chalcopyrite silver aluminum telluride was studied in HSE06, where its volume equals 30.8 Å³ per atom. Measurements on it find a volume of 29.31 Å³/atom (diffraction).
Within HSE06, LiZnCdGaSe₄ [I4̄] is found to have a volume of 24.7 Å³ per atom.
Within HSE06, CsLu₂Br₇ [Cmmm] is found to have a volume of 35.4 Å³ per atom.
LaY3O6 [Cm] was studied in HSE06, where its volume equals 14.2 Å³ per atom.
TiNbNi₂Zn₂ [P3̄m1] was studied in PBEsol, where its volume equals 13.1 Å³ per atom.
Within HISS, ordered Mg₂Hf₀.₂₅Zr₀.₇₅Pb [I4/mmm] is found to have a volume of 21.7 Å³ per atom.
Within r2SCAN, Mg₃TiCo₃Rh [I2₁2₁2₁] is found to have a volume of 13.4 Å³ per atom.
MnPtSe₂S₂ [P2/m] was studied in rev-vdW-DF2 (remark: not the ground state), where its volume equals 19.3 Å³ per atom.